Computed values

crystal	symmetry	case	theory	remark	result	measured
AgB2Ba2S6	C2/m	-	vdW-DF2	doubtful: it includes the strain energy of another functional's geometry	E_f -1.23 eV per atom	-
21H-SiC	P3m1	+2% biaxial strain in the (0001) plane	DD-r2SCANH	-	calculated E_gap 2.71 eV	unstrained SiC (3C): band gap = 2.3 eV (indirect; same value listed for 0 K and room temperature)
Co5Cr2Ta	Cmmm	-	SevenNet-0 (machine-learned potential)	-	volume 11.7 Å3/atom	-
Ni3Sb4Sr2	P-4m2	-	PET-OMat-S (machine-learned potential)	without LO-TO splitting	top zone-centre optical mode 228 cm^-1	-
Cr3Ti2W	P4/mmm	-	MACE-MPA-0 (machine-learned potential)	-	volume 14.1 Å3/atom	-
Rb2HgSnSe4	I-42m	-	LDA	-	elastic stiffness c13 13.71 GPa; elastic stiffness c33 66.50 GPa; elastic stiffness c44 12.72 GPa; Poisson's ratio (Hill) 0.265; polycrystalline longitudinal elastic wave velocity vl 2.807 km/s; isotropic aggregate VS 1.586 km/s	-
CdPtRhSc	F-43m	-	GGA-PBEsol	-	lowest ω_opt(Γ) (< 0 if imaginary) 124.8 cm^-1	-
Te4Zr5	I4/m	+3% strain along [100], no Poisson relaxation	MS-PBEl	-	DOS within ~0.2 eV of EF 0.638 states/eV per atom	-
LaGdNi4Ga2	P-6m2	-	r²SCAN	-	E_f -0.50 eV per atom	-
AlLuPd	Pnma	-	GGA-PBEsol	-	density 9.230 g cm⁻³; mean distance to the closest neighbouring atom 2.640 Å; cell parameter a 6.661 Å; unit-cell edge length b 4.351 Å; c 7.656 Å; ⟨d⟩ from the Lu site to its 11 NNs 3.054 Å	-
SbTa	P213	-	GGA-PBEsol	-	DOS within ~0.2 eV of EF 0.726 states/eV per atom; G_VRH 72.67 GPa; E_Hill 189.3 GPa; elastic stiffness c11 262.8 GPa; elastic stiffness c12 108.3 GPa; elastic stiffness c44 69.76 GPa	-
Ta2W8Zr	C2/m	-	PET-MAD-S 1.6 (machine-learned potential)	-	volume 16.7 Å3/atom	-
GeHfO6Zr	I4mm	-	HSE06	-	calculated min. direct gap 1.831 eV	-
GeNiRu2Si2	P4/mmm	-	r²SCAN	-	E_f -0.36 eV per atom	-
ordered Mg0.4Cd0.6S0.6Se0.4	R3m	-	GGA-PBEsol	-	hole effective mass (harmonic mean over directions) 0.342 m_e	-
AuMoNb6	Amm2	-	PET-MAD-S 1.6 (machine-learned potential)	-	E_f -0.04 eV per atom	-
Mo3PtS4Te4	R3m	-	r²SCAN	-	density 6.797 g cm⁻³; mean distance to the closest neighbouring atom 2.493 Å; cell parameter a 7.180 Å; c 18.41 Å; ⟨d⟩ from the Mo site to its 3 NNs 2.343 Å	-
ScHfPd4Si2	Amm2	-	HSE06	-	calculated E_gap 0.00 eV	-
AlCo2Zr	Pm-3m	-	HSE06	doubtful: it includes the strain energy of another functional's geometry	total-energy difference E − E(ordered Fm-3m) 95.07 meV per atom	-
dicobalt nitride	Pnnm	-	GGA-PBEsol	-	volume 8.8 Å3/atom	volume = 9.52 Å³/atom (diffraction)
carbon dioxide-I	-	-1.5% uniaxial deformation along [110]	r2SCAN+D3(BJ)	-	strain energy per atom 0.534 meV per atom; tension-positive uniaxial stress -0.283 GPa	-
ClFH4Rb6	C2/m	-	GW (G0W0@r2SCAN)	-	calculated E_gap 5.74 eV	-
Zn5HgSe3Te3	P3m1	at 1.5 GPa	r²SCAN	-	median photon energy of the optical transitions 4.992 eV	-
Hf2Mn	I4/mmm	-	HSE06	-	Debye temperature from elastic constants 303.8 K	-
Co3Ga2GeSn	C2/c	ferromagnetic	HSE12s	-	DOS within ~0.4 eV of EF 0.183 states/eV per atom; degree of spin polarisation around EF 30.86 %; maximum spin magnetic moment on a single atom 1.770 μB	-
Cu2O6Sn3Zn	P4mm	-	r2SCAN+rVV10	-	volume 14.4 Å3/atom	-
ordered BiSbSe1.5Te1.5	Pm	-	HSE06	-	DOS within ~0.2 eV of EF 0.086 states/eV per atom	-
Si4Ge3Sn	Pmm2	-	r²SCAN	-	cell parameter a 4.002 Å; unit-cell edge length b 8.016 Å; c 5.656 Å; density 4.109 g cm⁻³; mean distance to the closest neighbouring atom 2.425 Å; distance from tin to the closest atom in its first coordination shell 2.546 Å	-
C3HfNbTa2	R3m	-	PET-OMat-S (machine-learned potential)	-	elastic stiffness c44 65.70 GPa; Poisson's ratio (Hill) 0.305; polycrystalline longitudinal elastic wave velocity vl 5.483 km/s; isotropic aggregate VS 2.903 km/s; Debye temperature from elastic constants 411.7 K	-
W2IrPt	Pmmm	-	r²SCAN	-	volume 15.1 Å3/atom	-
Co2Ga2Sr	Fddd	-	PET-OMat-S (machine-learned potential)	-	B0 72 GPa	-
lithium tetraselenophosphate	Pmn21	-	PET-OMAD-S (machine-learned potential)	without LO-TO splitting	top zone-centre optical mode 444 cm^-1	-